First-principles data

Experiment gives ZnO (P63mc) a band gap of 3.2 eV (wurtzite). With revPBE, we obtain for B4 ZnO a calculated Eg^dir of 0.864 eV.
Calculations on TaHf₂C₃ (#164) with PW91 yield a density of states within about 0.2 eV of the Fermi energy of 0.232 states/eV per atom.
With PBE+D3(BJ), we obtain for tetragonal BiOCl (P4/nmm) (at 4 GPa) a static dielectric constant κ of 30.1.
With PET-OMat-S (machine-learned potential), we obtain for AlNb₃C₂ (#194) a volume per atom of 13.7 Å3/atom.
With r²SCAN, we obtain for GaBN₂ (#156) a reciprocal of the direction-averaged inverse hole effective mass of 0.716 m_e.
With GGA-PBEsol, we obtain for layered NbLiO₂ (under biaxial strain of -0.5% in the (0001) plane) a mean high-frequency relative permittivity of 8.550.
Calculations on SnNbTe₄ (#156) with GGA-PBEsol (remark: doubtful: it includes the strain energy of another functional's geometry) yield an E_f of -0.19 eV atom⁻¹.
With GGA-PBEsol, we obtain for HfZr3Se8 (Pm) a calculated density of 6.655 g/cm^3, a mean nearest-neighbor separation of 2.683 angstrom, a lattice parameter a of 6.851 angstrom, a b-axis lattice constant of 3.861 angstrom, a unit cell dimension c of 10.23 angstrom and a lattice parameter β (conventional cell) of 90.02 degrees.
Calculations on La2YScO6 (Pm) with MS2 yield a CBM effective mass of 0.65 m_e.
Calculations on a 2D slab of MoTaSe₄ (uniaxial strain of -3% in the sheet plane, transverse to the shortest primitive vector) with PET-MAD-S 1.6 (machine-learned potential) (remark: without LO-TO splitting) yield a highest optical phonon frequency at Γ of 321 cm-1.
With PET-OMat-S (machine-learned potential), we obtain for IrNi2Cu2Al5 (Cm) (remark: without LO-TO splitting) a highest optical phonon frequency at Γ of 382 cm-1.
Calculations on MgI₂ (#166) (under biaxial strain of -1.6% in the (0001) plane) with PBE+D3(BJ) yield a minimum optical phonon frequency ω_min at the Γ point (imaginary modes negative) of 65.75 cm-1.
Calculations on Al₃Hf₃C₅ (#194) (under biaxial strain of +0.5% in the (0001) plane) with PET-OMAD-S (machine-learned potential) yield a volume per atom of 11.8 Å3/atom.
Calculations on NbTaO₅ (#31) (uniaxial [010] strain of -1%) with LDA yield a lattice parameter a of 3.816 angstrom, a b-axis lattice constant of 3.829 angstrom, a unit cell dimension c of 12.93 angstrom, a calculated density of 6.219 g/cm^3, a mean nearest-neighbor separation of 1.896 angstrom and a smallest first-neighbour distance of niobium of 1.833 angstrom.
Calculations on AlInN₂ (#156) with PW91 (remark: doubtful: it includes the strain energy of another functional's geometry) yield an E_f of -0.58 eV atom⁻¹.
Calculations on Sn₂Si₃ (#160) with GGA-PBE yield an E_f of 0.16 eV atom⁻¹.
As measured, CdK4As2 (R-3m) has a = 5.797, c = 27.724 Å (diffraction structure determination). With GGA-PBEsol, we obtain for CdK₄As₂ (#166) a calculated density of 2.644 g/cm^3, a mean nearest-neighbor separation of 2.978 angstrom, a lattice parameter a of 5.740 angstrom, a unit cell dimension c of 27.65 angstrom and a mean distance between the cadmium site and the 2 closest atoms of 2.480 angstrom.
Calculations on SiGe (#194) with GGA-PBEsol yield a density of states within about 0.2 eV of the Fermi energy of 0.364 states/eV per atom, a mean magnitude of the group velocity on the Fermi surface of 11.15 10⁵ m/s, a VRH shear modulus G of 28.09 GPa, an E_Hill of 75.57 GPa and a ΔE (vs. Cm phase) of 264.2 meV per atom.
Calculations on Ge₅Si₉ (#160) (uniaxial [0001] strain of -1.5%) with GGA-PBE yield a volume per atom of 21.3 Å3/atom.
With r²SCAN, we obtain for InAlPAs (#160) (under biaxial strain of -0.8% in the (112̄0) plane) (remark: doubtful: it includes the strain energy of another functional's geometry) a strain energy of -1.686 meV per atom.
Calculations on TiHfMn₂O₆ (#146) (under biaxial strain of +1% in the (0001) plane) with r²SCAN yield a largest on-site spin moment of 4.388 μ_B.
Calculations on Sr₁₀Ge₃Si₃ (#22) (under biaxial strain of -1.5% in the (100) plane) with GGA-PBEsol yield a volume per atom of 30.7 Å3/atom.
Calculations on PbSrPI (#160) with optB88-vdW yield a CBM effective mass of 0.31 m_e.
With GGA-PBE, we obtain for a 2D slab of In₂SeS (biaxial strain ε∥ = +3%) a reciprocal of the direction-averaged inverse hole effective mass of 4.963 m_e, a strain energy of 12.51 meV per atom and an average in-plane stress (tensile positive) of 1.786 N/m.